Experiment gives PbCl2 (Pnma) a band gap of 4.86 eV (orthorhombic, 5 K, from n=1 and n=2 excitons, assumed hydrogenic, exciton series). r2SCAN0 predicts that cotunnite (PbCl2) has a calculated energy gap of 5.81 eV.
DFT-PBE predicts that Fe2P-type Pt2Ge has a V/N of 15.9 Å³/atom.
Experiment gives NaMgF3 (Pnma) a shear modulus of 46.7 GPa (perovskite, 298 K, Voigt-Reuss-Hill average). r2SCAN0 predicts that neighborite (NaMgF3) has a shear modulus (isotropic average) of 49.0 GPa, a Young's modulus of a randomly oriented polycrystal of 122 GPa, a Poisson's ratio (polycrystalline average) of 0.248, a c11 of 156 GPa, a c12 of 45.3 GPa and a c13 of 57.5 GPa.
When CrB2 (P6/mmm) is measured, the bulk modulus is 230 GPa (powder, high-pressure X-ray diffraction). HSE06, Reuss's bound, as under hydrostatic pressure predicts that AlB2-type CrB2 has a bulk modulus B0 of 232 GPa.
HSE06+D3 predicts that thallium copper tin sulfide (Tl2Cu2SnS4) (Ibam) has a calculated direct gap Eg^dir of 1.69 eV.
SCAN gives PdIn (Pm-3m) a V/N of 17.2 Å³/atom.
Experiment gives YbB6 (Pm-3m) a = 4.14 Å (cubic). B3LYP gives ytterbium boride (YbB6) (Pm-3m) a lattice parameter along the a axis of 4.148 Å.
LAK gives the Ca-Mg-Bi compound CaMg2Bi2 (P-3m1) (on the r2SCAN+rVV10 structure) a calculated energy gap of 0.89 eV.
In the lab, Ti5Si3 (P63/mcm) shows a bulk modulus of 140 GPa (single crystal, Hill average of elastic constants measured by resonance). vdW-DF-cx gives Ti5Si3 (P63/mcm) a bulk modulus B0 of 147 GPa.
Measurements on MnPtSn (F-43m) find a = 6.25 Å (cubic half-Heusler, 300 K, powder XRD). r2SCAN+D3 predicts that C1b MnPtSn (remark: D3 may have made this false) has a lattice parameter along the a axis of 6.177 Å.
In experiments on Sr2Nb2O7 (Cmc21), the static permittivity is 42 (at 100 kHz). DFT (LDA) predicts that layered perovskite Sr2Nb2O7 (Cmc21) has an ε(0) of 47.0.
When RbAuI3 (C2/m) is measured, the band gap is 1.11 eV (distorted double perovskite, monoclinic, powder absorption spectroscopy). BLYP predicts that rubidium gold iodide (RbAuI3) (C2/m) (remark: it relaxed far from the starting structure) has a calculated energy gap of 0.72 eV.
In experiments on BiO(IO3) (Pca21), the optical gap is 3.13 eV (orthorhombic, powder, 298 K, indirect, UV-vis diffuse reflectance). an optimally tuned hybrid with spin-orbit coupling gives BiO(IO3) (Pca21) (on the r2SCAN+rVV10 structure) a calculated energy gap of 3.69 eV.
revTPSS gives V (Im-3m) a total magnetic moment per atom of 0.00 Bohr magnetons per atom.
Experiment gives LiGaO2 (Pna21) a refractive index of 1.7852 (single crystal, at 470 nm, greatest principal value). r2SCAN with independent particles and HSE06's gap, at long wavelengths predicts that LiGaO2 (Pna21) (on the r2SCAN structure) has a refraction index of 1.72 and an optical birefringence of 0.0114.
In experiments on Mn3Ta2O8 (I41/a), the volume is 11.81 Å³/atom (100 K, diffraction). AM05 predicts that manganese tantalum oxide (Mn3Ta2O8) (I41/a) has a V/N of 11.8 Å³/atom.